When lanthanum magnesium silicide (LaMgSi) in P4/nmm is calculated with DFT-PBE, the net spin moment is 0.22 μB/atom. When niobium iron arsenide (NbFeAs) in P-62m (no spin) is calculated with DFT-PBE, the bulk elastic modulus is 211 GPa. When cadmium zinc sulfide (CdZn3S4) in P-43m is calculated with r²SCAN+rVV10, the ρ_calc is 4.39 g/cm3, the energy relative to competing phases is 17 meV/atom and the E_coh is 3.24 eV/atom. When RbCd4As3 in R-3m is calculated with DFT-PBE, the net spin moment is 0.00 μB/atom. We ran DFT-HSE06 on CuAuI4 in P2/c and found that its E_form is -0.17 eV/atom. As measured, YTaO4 (C2/c) has an optical gap of 5.0 eV (single crystal, absorption edge from Tauc plots of polarized transmittance). When M-yttrium tantalate is calculated with DFT-HSE06, the calculated smallest valence-to-conduction band separation at the same k-point is 5.92 eV. As measured, LiHS (Pmc21) has a volume of 15.81 Å³/atom (diffraction). When lithium hydrogen sulfide in Pmc2_1 is calculated with r²SCAN+rVV10, the volume per atom is 15.4 Å³/atom. We ran DFT-PBE on AlTaO4 in Cmmm and found that its net spin moment is 0.00 μB/atom. We ran DFT-HSE06 on lithium copper oxide (Li3CuO2) in P4_2/mcm and found that its calculated bandgap is 3.13 eV. We ran DFT-HSE06 on B2 strontium sulphide and found that its net spin moment is 0.00 μB/atom. When CsV2AsO8 in P-3 is calculated with DFT-HSE06, the calculated smallest valence-to-conduction band separation at the same k-point is 4.31 eV. When intermetallic YbHfRe4 in P-3m1 is calculated with DFT-r2SCAN, the volume per atom is 17.6 Å³/atom. As measured, BaPbO3 (Imma) has a volume of 15.44 Å³/atom (diffraction). We ran DFT-r2SCAN on orthorhombic barium plumbate and found that its volume per atom is 15.8 Å³/atom. We ran DFT-r2SCAN on sodium copper trifluoride in C2/c and found that its maximum magnetic moment on an individual atom is 0.75 μB, its μ0M is 0.00 T and its energy gain of the FM state over the most stable alternative spin configuration is -32 meV per magnetic atom. As measured, MgO (periclase, Fm-3m) has a density of 3.6 g/cm³ (specific gravity). As measured, MgO (rocksalt (B1), Fm-3m) has a cohesive energy of 5.165 eV per atom. We ran DFT-r2SCAN on NiAs-type magnesia (no spin) and found that its ρ_calc is 3.55 g/cm3 and its E_coh is 5.09 eV/atom. We ran DFT-PBE on manganese platinum antimonide (Mn4Pt3Sb4) in P-43m and found that its net spin moment is 1.44 μB/atom. When intermetallic Ni5RhIn3Sn3 in Pmm2 is calculated with DFT-r2SCAN, the net spin moment is 0.00 μB/atom. When Bi2Sn2Te2S3 in P-3m1 is calculated with r²SCAN+rVV10, the E_form is -0.38 eV/atom. We ran DFT-r2SCAN on intermetallic NaEuPt2Tl in Cc and found that its volume per atom is 22.9 Å³/atom. We ran DFT-r2SCAN on magnesium manganese arsenide (MgMn2As2) in P-4m2 and found that its maximum magnetic moment on an individual atom is 3.99 μB, its μ0M is 0.00 T and its energy gain of the FM state over the most stable alternative spin configuration is -453.5 meV per magnetic atom. We ran DFT-r2SCAN on calcium cobalt gallium phosphide (Ca2Co4GaP3) in Amm2 and found that its net spin moment is 0.00 μB/atom. When intermetallic Mn5Au3Ga in Amm2 is calculated with DFT-r2SCAN, the net spin moment is 0.00 μB/atom. When rubidium lithium osmium oxide (RbLiOs2O6) in P-31m is calculated with DFT-r2SCAN, the net spin moment is 0.00 μB/atom. We ran DFT-PBE on intermetallic TaNi4 in I4/m and found that its volume per atom is 12.1 Å³/atom. We ran DFT-r2SCAN on LuPdAl2 in Cmcm and found that its E_form is -0.82 eV/atom. We ran DFT-PBE on lithium nickel vanadium fluoride (LiNiVF6) in P4_2nm and found that its ρ_calc is 3.78 g/cm3, its energy relative to competing phases is 27 meV/atom and its E_coh is 4.59 eV/atom. We ran DFT-PBEsol on barium europium tantalum oxide (Ba2EuTaO6) in R-3 and found that its f-electron excitation energy to the unoccupied bands in the Hubbard-I approximation is 7.2 eV. We ran the Bethe-Salpeter equation (on r²SCAN's bands) on RbKGe2Cl6 in Pc (gap: HSE06) and found that its S1 exciton binding energy (BSE) is 0.504 eV and its energy of the first bright exciton relative to the lowest singlet exciton is 0.000 meV. In experiments on NaIO4 (I41/a), the density is 4.17 g/cm³. When sodium periodate in P2_1/c is calculated with DFT-r2SCAN, the ρ_calc is 4.66 g/cm3, the energy relative to competing phases is 120 meV/atom and the E_coh is 2.96 eV/atom. We ran r²SCAN+U on manganese tantalate in P-31m and found that its calculated smallest valence-to-conduction band separation at the same k-point is 3.26 eV. We ran r²SCAN0 on K3LuBr6 in R3 and found that its volume per atom is 37.4 Å³/atom. As measured, Sc2MgGa2 (P4/mbm) has a volume of 20.07 Å³/atom (293 K, diffraction). We ran DFT-PBE on intermetallic Sc2MgGa2 in P4/mbm and found that its volume per atom is 20.1 Å³/atom.